Calculated properties

Q: What does PET-OMat-S (machine-learned potential) give for delafossite CuGaO2 (R-3m)?
A: The cell volume per atom is 11.4 Å3/atom.
Experimentally, it has a volume of 11.32 Å³/atom (diffraction).

Q: What does r2SCAN meta-GGA give for B11 AgZr (P4/nmm) (uniaxially strained by +2.4% along [110])?
A: The cell volume per atom is 20.2 Å3/atom.
As measured, unstrained AgZr (P4/nmm) has a volume of 19.85 Å³/atom (diffraction).

Task: estimate the GFN1-xTB (tight binding) result for Al2AsP (P-4m2).
Answer: cell volume per atom 21.4 Å3/atom

Task: estimate the DFT (PBEsol) result for defect chalcopyrite ZnGa2Te4 (I-4).
Answer: cell volume per atom 29.6 Å3/atom

Q: What does DFT (PBEsol) give for 1T-palladium ditelluride (-2.4% equibiaxial strain in (0001))?
A: The cell volume per atom is 23.4 Å3/atom.
In the lab, unstrained PdTe2 (P-3m1) shows a volume of 23.90 Å³/atom (113 K, diffraction).

Task: estimate the DFT (PBEsol) result for galena (PbS) (Fm-3m).
Answer: cell volume per atom 25.7 Å3/atom
In the lab, it shows a volume of 25.91 Å³/atom (150 K, diffraction).

Task: estimate the Tersoff (force field) result for gallium monoarsenide (GaAs) (2 GPa).
Answer: cell volume per atom 22.0 Å3/atom
Experimentally, GaAs (F-43m) at ambient pressure has a volume of 22.59 Å³/atom (diffraction).

Task: estimate the PET-OMAD-S (machine-learned potential) result for AlB2-type LuB2 (P6/mmm).
Answer: cell volume per atom 10.9 Å3/atom
In experiments on it, the volume is 11.26 Å³/atom (diffraction).

Task: estimate the PET-OMat-S (machine-learned potential) result for AlBP2 (R3m) (uniaxially strained by +1% along [11-20]).
Answer: cell volume per atom 16.3 Å3/atom

Task: estimate the SCAN result for alpha-GeTe (R3m).
Answer: cell volume per atom 26.4 Å3/atom
Experiment gives GeTe (Fm-3m) a volume of 27.16 Å³/atom (diffraction).

Q: What does DFT-LDA give for hcp zinc metal?
A: The cell volume per atom is 13.3 Å3/atom.
Experiment gives it a volume of 15.21 Å³/atom (diffraction).

Q: What does r2SCAN meta-GGA give for the Ag-Cu-In compound AgCuIn2 (P3m1)?
A: The cell volume per atom is 19.8 Å3/atom.

Q: What does PET-OMAD-S (machine-learned potential) give for rock-salt lead monoselenide (Fm-3m) (8 GPa)?
A: The cell volume per atom is 25.1 Å3/atom.
Measurements on PbSe (Fm-3m) at ambient pressure find a volume of 28.45 Å³/atom (120 K, diffraction).

Task: estimate the SCAN result for tantalum monophosphide (TaP) (P-6m2).
Answer: cell volume per atom 15.6 Å3/atom

Task: estimate the PET-OMat-S (machine-learned potential) result for wurtzite CdS (P63mc) (at 2 GPa).
Answer: cell volume per atom 25.3 Å3/atom
Experimentally, CdS (P63mc) at ambient pressure has a volume of 25.12 Å³/atom (diffraction).

Task: estimate the PET-OMAD-S (machine-learned potential) result for half-Heusler PtSbSc.
Answer: cell volume per atom 21.0 Å3/atom

Q: What does PET-OMat-S (machine-learned potential) give for zinc-blende BP (F-43m) (+1.2% uniaxial strain along [111])?
A: The cell volume per atom is 11.9 Å3/atom.
In experiments on unstrained BP (F-43m), the volume is 11.68 Å³/atom (diffraction).

Task: estimate the DFT (PBEsol) result for 3C-carborundum (uniaxially strained by +1% along [110]).
Answer: cell volume per atom 10.4 Å3/atom
Experimentally, unstrained SiC (F-43m) has a volume of 10.35 Å³/atom (diffraction).

Q: What does RPBE+SOC give for WC-type NbN (P-6m2)?
A: The cell volume per atom is 11.1 Å3/atom.
Experimentally, it has a volume of 10.44 Å³/atom (diffraction).

Task: estimate the PET-MAD-S 1.6+D3(BJ) (machine-learned potential) result for aluminium arsenide (AlAs) (6 GPa).
Answer: cell volume per atom 21.0 Å3/atom
Experimentally, AlAs (F-43m) at ambient pressure has a volume of 22.67 Å³/atom (diffraction).

Task: estimate the PET-OMAD-S (machine-learned potential) result for Cs4IBr3 (Im-3m).
Answer: cell volume per atom 40.2 Å3/atom

Task: estimate the DFT-LDA result for B2AsSb (P-4m2) (-1.5% biaxial strain in the (001) plane).
Answer: cell volume per atom 14.9 Å3/atom

Task: estimate the DFT (PBE) result for B1 sodium fluoride (uniaxially strained by -3% along [110]).
Answer: cell volume per atom 12.8 Å3/atom
Measurements on unstrained NaF (Fm-3m) find a volume of 12.44 Å³/atom (303 K, diffraction).

Task: estimate the DFT (PBEsol) result for AgCd (Pm-3m) (at 6 GPa).
Answer: cell volume per atom 17.1 Å3/atom
Experiment gives AgCd (Pm-3m) at ambient pressure a volume of 18.46 Å³/atom (diffraction).

Task: estimate the DFT (PBEsol) result for the Ti-Ta-Nb compound TiTaNb2 (P4mm).
Answer: cell volume per atom 17.2 Å3/atom

Task: estimate the DFT-LDA result for antiperovskite Sc3InN (Pm-3m).
Answer: cell volume per atom 16.6 Å3/atom
When it is measured, the volume is 17.60 Å³/atom (diffraction).

Q: What does DFT (PBEsol) give for B19 MoIr (Pmma)?
A: The cell volume per atom is 14.5 Å3/atom.
Measurements on it find a volume of 14.64 Å³/atom (diffraction).

Task: estimate the DFT (PBEsol) result for GeSiC2 (R3m) (-3.6% biaxial strain in the (11-20) plane).
Answer: cell volume per atom 10.9 Å3/atom

Q: What does PBE+D3(BJ)+SOC give for cubic barium metastannate?
A: The cell volume per atom is 14.6 Å3/atom.
In experiments on BaSnO3 (Pm-3m), the volume is 13.87 Å³/atom (diffraction).

Q: What does DFT (PBEsol) give for the Li-Sn compound Li5Sn2 (R-3m)?
A: The cell volume per atom is 17.6 Å3/atom.
Experimentally, it has a volume of 18.37 Å³/atom (diffraction).

Task: estimate the rSCAN result for CaF2-type Ga2Pt.
Answer: cell volume per atom 17.4 Å3/atom
Measurements on Ga2Pt (Fm-3m) find a volume of 17.21 Å³/atom (diffraction).

Q: What does DFT (PBEsol) give for B2 MgTl (Pm-3m)?
A: The cell volume per atom is 23.6 Å3/atom.
When it is measured, the volume is 23.88 Å³/atom (diffraction).